Simulation summary

compound, space group, system, observed, method, remark, result
WTi, Cmmm, -, -, PBE, -, lowest optical phonon frequency at Γ (imaginary shown as negative) 148.2 cm⁻¹
W₂Nb, I4/mmm, under biaxial strain of +1.6% in the (001) plane, -, PET-MAD-S 1.6 (machine-learned potential), -, lowest optical phonon frequency at Γ (imaginary shown as negative) 133.1 cm⁻¹
TiHfSi, F-43m, -, -, PBE, -, lowest optical phonon frequency at Γ (imaginary shown as negative) -39.51 cm⁻¹
MnFePd, P3m1, -, -, SevenNet-0 (machine-learned potential), -, lowest optical phonon frequency at Γ (imaginary shown as negative) 84.94 cm⁻¹
AlSc₂N₃, Immm, under biaxial strain of +1.5% in the (001) plane, -, PBEsol, -, lowest optical phonon frequency at Γ (imaginary shown as negative) -70.66 cm⁻¹
CrSrO₄, I4₁/amd, -, -, MACE-MPA-0 (machine-learned potential), -, lowest optical phonon frequency at Γ (imaginary shown as negative) 89.11 cm⁻¹
Fe₅B₂Ge, I4/mcm, -, -, PET-OMat-S (machine-learned potential), -, lowest optical phonon frequency at Γ (imaginary shown as negative) 140.5 cm⁻¹
AgCl, P6₃mc, -, -, PBE+D3, doubtful: it relaxed to a cell whose proportions differ from the given one's by over 8%, lowest optical phonon frequency at Γ (imaginary shown as negative) 20.15 cm⁻¹
SnSi₇, Amm2, under biaxial strain of -2% in the (001) plane, -, PBEsol, "doubtful: differences from other cells or methods may come from unequal k-meshes, smearings or other settings", lowest optical phonon frequency at Γ (imaginary shown as negative) 47.27 cm⁻¹
zinc-blende BP, -, under biaxial strain of -3% in the (001) plane, -, LDA, -, lowest optical phonon frequency at Γ (imaginary shown as negative) 865.0 cm⁻¹
Zr₂HfSiO₈, P-4m2, -, -, SevenNet-0 (machine-learned potential), -, lowest optical phonon frequency at Γ (imaginary shown as negative) -252.6 cm⁻¹
Al3PAs2, I-4m2, -, -, SevenNet-l3i5 (machine-learned potential), -, lowest optical phonon frequency at Γ (imaginary shown as negative) 94.09 cm⁻¹
ZrO2, P42/nmc, +1% uniaxial strain along [001], -, rigid-ion Morse (force field), doubtful, lowest optical phonon frequency at Γ (imaginary shown as negative) 425.8 cm⁻¹
CaRb₂H₄, I4/mmm, -, -, rVV10, -, lowest optical phonon frequency at Γ (imaginary shown as negative) 60.91 cm⁻¹
GaInP₂, P3m1, "(0001) biaxial strain, ε∥ = -4.5%, ε⊥ = 0", -, PBEsol, -, lowest optical phonon frequency at Γ (imaginary shown as negative) 35.69 cm⁻¹
beta-Si3N4, P63/m, -, electronic permittivity 4, r²SCAN, -, lowest optical phonon frequency at Γ (imaginary shown as negative) 185.1 cm⁻¹; average electronic part of the relative permittivity 4.005